When InSb (F-43m) is measured, the volume is 33.98 Å³/atom (diffraction). We ran SevenNet-0 (machine-learned potential) on wurtzite indium antimonide (P6$_3$mc, #186) and found that its cell volume per atom is 37 Å3/atom.
Measurements on AlSb (F-43m) find a volume of 28.86 Å³/atom (diffraction). When wurtzite aluminum antimonide (P6$_3$mc, #186) is calculated with PET-OMAD-S (machine-learned potential), the cell volume per atom is 29 Å3/atom.
We ran GGA-PBEsol on tetragonal HfLiGe (I4/mmm, #139) and found that its cell volume per atom is 17 Å3/atom.
We ran GGA-PBE on tetragonal zirconium disulfide (P4$_2$/nmc, #137) and found that its cell volume per atom is 21 Å3/atom.
When AgIn2 (I4/mcm) is measured, the volume is 22.17 Å³/atom (diffraction). When tetragonal AgIn$_2$ (I4/mmm, #139) is calculated with AM05, the cell volume per atom is 22 Å3/atom.
When rhombohedral MnZrO$_3$ (R3c, #161) ((0001) biaxial strain, ε = -1%) is calculated with rigid-ion Morse (force field), the cell volume per atom is 12 Å3/atom.
When orthorhombic W$_2$Mo (Fmmm, #69) (ε_[100] = -3%, uniaxial) is calculated with GGA-PBE, the cell volume per atom is 16 Å3/atom.
When orthorhombic Al$_3$NP$_2$ (C222, #21) is calculated with GGA-PBEsol, the cell volume per atom is 16 Å3/atom.
Experiment gives SnO (P4/nmm) a volume of 18.13 Å³/atom (296 K, diffraction). When SnO (Cmce) (started as Cmc21) is calculated with PBE+D3(BJ), the cell volume per atom is 17 Å3/atom.
We ran EAM (force field) on tetragonal nickel trialuminide (I4/mmm, #139) and found that its cell volume per atom is 15 Å3/atom.
We ran GFN1-xTB (tight binding) on trigonal WMoS$_3$Se (P3m1, #156) and found that its cell volume per atom is 18 Å3/atom.
Experimentally, SrSnO3 (Pnma) has a volume of 13.13 Å³/atom (diffraction). When cubic strontium stannate is calculated with PET-OMAD-S (machine-learned potential), the cell volume per atom is 13 Å3/atom.